Simulation summary

Cs2As2P [Fmmm] was studied in r2SCAN+rVV10, where its ΔH$_{f}$ equals -0.58 eV per atom. Within r2SCAN+rVV10, BaCeAs$_{2}$ [No. 194] is found to have a ΔH$_{f}$ of -1.48 eV per atom. Within r2SCAN+D4, trigonal Te [P3121] is found to have a ΔH$_{f}$ of 0.07 eV per atom. When Te (amorphous) is measured, the formation enthalpy is 2.7 kcal/mol (298 K, relative to crystalline Te). Ca$_{5}$Ga$_{6}$Te$_{2}$ [No. 166] was studied in r2SCAN, where its ΔH$_{f}$ equals -0.97 eV per atom. Bi2Ti3Sb2O12 [R3] was studied in r2SCAN, where its ΔH$_{f}$ equals -2.24 eV per atom. Within r2SCAN, LiCu$_{3}$Zn$_{2}$ [No. 164] is found to have a ΔH$_{f}$ of -0.11 eV per atom. ZrGeTe [No. 129] was studied in r2SCAN+D4, where its ΔH$_{f}$ equals -0.91 eV per atom. Zr2TiBeN [Cmcm] was studied in r2SCAN+rVV10, where its ΔH$_{f}$ equals -0.93 eV per atom. Pt$_{2}$ZnAl$_{2}$Si [No. 115] was studied in r2SCAN, where its ΔH$_{f}$ equals -0.74 eV per atom. Within r2SCAN, BaAu$_{2}$ [No. 191] is found to have a ΔH$_{f}$ of -0.82 eV per atom. Within r2SCAN+rVV10, ZnSb$_{2}$ [No. 98] is found to have a ΔH$_{f}$ of 0.02 eV per atom. Within r2SCAN+rVV10, Y$_{3}$ThIrBr$_{5}$ [No. 8] is found to have a ΔH$_{f}$ of -1.66 eV per atom. Within optB86b-vdW, PdPS [Pbcn] is found to have a ΔH$_{f}$ of -0.45 eV per atom. Within r2SCAN, TiNbO$_{3}$N [No. 44] is found to have a ΔH$_{f}$ of -2.59 eV per atom. Within r2SCAN, HfPd$_{3}$ [No. 221] is found to have a ΔH$_{f}$ of -0.86 eV per atom. Measurements on HfPd3 (P63/mmc) find a formation enthalpy of -354 kJ/mol. Within r2SCAN+rVV10, HfTe [P-6m2] is found to have a ΔH$_{f}$ of -0.80 eV per atom. Rb2PoO3 [P21/c] was studied in r2SCAN, where its ΔH$_{f}$ equals -1.45 eV per atom. Within r2SCAN, Cs$_{2}$BiReO$_{6}$ [No. 156] is found to have a ΔH$_{f}$ of -1.68 eV per atom. BiSb2AsO6 [P21] was studied in r2SCAN+rVV10, where its ΔH$_{f}$ equals -1.37 eV per atom. K$_{2}$NiS$_{2}$ [No. 71] was studied in r2SCAN+rVV10, where its ΔH$_{f}$ equals -1.04 eV per atom. Within r2SCAN, spinel MgIn$_{2}$O$_{4}$ [No. 227] is found to have a ΔH$_{f}$ of -2.13 eV per atom. Within r2SCAN+rVV10, Na$_{3}$NXe [No. 221] is found to have a ΔH$_{f}$ of 0.22 eV per atom. Ho$_{2}$CuSb$_{4}$ [No. 38] was studied in r2SCAN+rVV10, where its ΔH$_{f}$ equals -0.50 eV per atom. CsNaZrO3 [I4mm] was studied in r2SCAN, where its ΔH$_{f}$ equals -2.66 eV per atom. AuS [No. 12] was studied in r2SCAN+rVV10, where its ΔH$_{f}$ equals -0.04 eV per atom. CdI2-type GeTe$_{2}$ was studied in r2SCAN+D4, where its ΔH$_{f}$ equals 0.09 eV per atom. Within r2SCAN+rVV10, Cs$_{3}$BP$_{2}$ [No. 14] (spin-paired calculation) is found to have a ΔH$_{f}$ of -0.57 eV per atom. Within r2SCAN+D4, beta-TaON is found to have a ΔH$_{f}$ of -2.24 eV per atom. Ba2CaHg [P4/mmm] was studied in r2SCAN, where its ΔH$_{f}$ equals -0.30 eV per atom. thiospinel CuHf$_{2}$S$_{4}$ was studied in r2SCAN, where its ΔH$_{f}$ equals -1.51 eV per atom. K$_{2}$GeCl$_{6}$ [No. 87] was studied in r2SCAN+rVV10, where its ΔH$_{f}$ equals -1.67 eV per atom. Within r2SCAN+rVV10, RbGeBr$_{3}$ [No. 9] is found to have a ΔH$_{f}$ of -1.18 eV per atom.